formula & symmetry & case & theory & mean atomic volume [Å^3/atom] & experiment \\
\hline
SrHfS₃ (strontium hafnium sulfide) & Pm3̄m & - & MACE-MPA-0 (machine-learned potential) & 24 & - \\
B1 silver monobromide & - & (111) biaxial strain, ε = +1% & AM05 & 24 & unstrained AgBr (Fm-3m): volume 24.07 Å³/atom (diffraction) \\
Mo₃TaS₅Se₃ & P3m1 & - & r²SCAN+D3(BJ) & 19 & - \\
Nb2S2SeTe & P3m1 & - & PBE+D3(BJ) & 21 & - \\